At the HSEsol level, Au₅RbFr₄ (P4/m) shows a calculated min. direct gap of 1.74 eV, a density ρ of 8.63 g/cc and an E_hull (compound itself excluded from the hull) of 51 meV/atom.
At the hybrid DFT (HSE06) level, Na2TeBr6 (P-31m) shows a calculated min. direct gap of 3.01 eV.
At the HSE06+D3 level, AlSiTe₃ (R-3) shows a calculated min. direct gap of 1.80 eV, a density ρ of 5.44 g/cc and an E_hull (compound itself excluded from the hull) of -76 meV/atom.
According to hybrid DFT (HSE06), YCa₂AgSe₄ (Cmmm) has a calculated min. direct gap of 2.95 eV.
According to HSEsol, defect chalcopyrite In₂ZnSe₄ has a calculated min. direct gap of 1.89 eV, a density ρ of 5.46 g/cc and an E_hull (compound itself excluded from the hull) of -21 meV/atom. Experimentally, it has a smallest direct gap of 1.82 eV (thiogallate, 300 K, optical) and a density of 5.44 g/cm³ (defect chalcopyrite).
At the DFT (r2SCAN) level, LaSF (P4/nmm) shows a calculated min. direct gap of 1.87 eV. Measurements on it find an optical gap of 2.8 eV (at an unstated temperature).
According to DFT (r2SCAN), MoCr₂Li₃O₆ (C2/m) has a calculated min. direct gap of 2.49 eV.
According to r2SCAN+U, double perovskite MoCoBa₂O₆ has a calculated min. direct gap of 2.19 eV.
According to DFT-PBE, AlMgSiN₃ (Cc) has a calculated min. direct gap of 4.23 eV.
According to r2SCAN+D4, SO₂ (Aea2) has a calculated min. direct gap of 3.60 eV.
According to hybrid DFT (HSE06), MoSe₃ (Amm2) has a calculated min. direct gap of 0.78 eV.
At the r2SCAN+rVV10 level, CuCdSCl (P2/m) shows a calculated min. direct gap of 0.81 eV.
According to hybrid DFT (HSE06), LiScC₂O₆ (R-3) has a calculated min. direct gap of 6.20 eV, a density ρ of 2.86 g/cc and an E_hull (compound itself excluded from the hull) of -60 meV/atom.
At the hybrid DFT (HSE06) level, InCd₂AgSe₄ (Pc) shows a calculated min. direct gap of 1.22 eV.
According to r2SCAN+U, VCrBr₄ (C2/c) has a calculated min. direct gap of 1.34 eV.
According to DFT (r2SCAN), Na3Fe2O3N (P21) has a calculated min. direct gap of 2.15 eV.
According to hybrid DFT (HSE06), ThMg₂I₆ (P3m1) has a calculated min. direct gap of 1.35 eV.
At the hybrid DFT (HSE06) level, TlAgCdSe2 (Pnma) shows a calculated min. direct gap of 1.55 eV.
According to DFT-PBE, CsSbF₆ (R-3) has a calculated min. direct gap of 5.04 eV.
According to hybrid DFT (HSE06), AlNa₃P₂ (Ibam) has a calculated min. direct gap of 2.35 eV.
According to hybrid DFT (HSE06), Y₃O₃BrCl₂ (Pmmn) has a calculated min. direct gap of 6.13 eV.
According to hybrid DFT (HSE06), Be₃H₄ClF (P1) has a calculated min. direct gap of 6.88 eV, a density ρ of 1.33 g/cc and an E_hull (compound itself excluded from the hull) of 42 meV/atom.
At the hybrid DFT (HSE06) level, BiOF (Cmcm) shows a calculated min. direct gap of 4.79 eV. In the lab, BiOF (P4/nmm) shows a band gap of 3.4 eV.
According to r2SCAN+U, W₉Fe₂Cs₃O₃₀ (P1) has a calculated min. direct gap of 0.50 eV.
According to hybrid DFT (HSE06), RbCsI₂ (P4/mmm) has a calculated min. direct gap of 4.93 eV.
According to hybrid DFT (HSE06), Au₂CsAs (Pnma) has a calculated min. direct gap of 1.90 eV.
According to hybrid DFT (HSE06), Ba2LuGaO5 (Cmcm) has a calculated min. direct gap of 4.57 eV, a density ρ of 6.80 g/cc and an E_hull (compound itself excluded from the hull) of -10 meV/atom.
At the r2SCAN+U level, MnF2 (Pnma) shows a calculated min. direct gap of 3.93 eV. Measurements on MnF2 (rutile, P42/mnm) find a band gap of 9.0 eV.
At the HSEsol level, wurtz-kesterite ZnAg₂SiS₄ shows a calculated min. direct gap of 3.01 eV, a density ρ of 4.47 g/cc and an E_hull (compound itself excluded from the hull) of -27 meV/atom. In the lab, it shows an optical gap of 3.28 eV and a density of 4.366 g/cm³ (monoclinic, calculated from X-ray cell).
According to r2SCANh, AlBe₃CuSe₅ (P1) has a calculated min. direct gap of 3.32 eV and a density ρ of 4.52 g/cc.
According to DFT-PBE, VK₃Se₄ (R3c) has a calculated min. direct gap of 1.09 eV.
According to DFT (r2SCAN), CsAlS₂O₈ (P-3) has a calculated min. direct gap of 6.79 eV.